We ran HSE06 hybrid DFT on tetragonal platinum(II) sulfide (biaxially strained by -1.6% in the (110) plane) and found that its V/N is 19 Å³/atom. When unstrained PtS (P42/mmc) is measured, the volume is 18.36 Å³/atom (diffraction).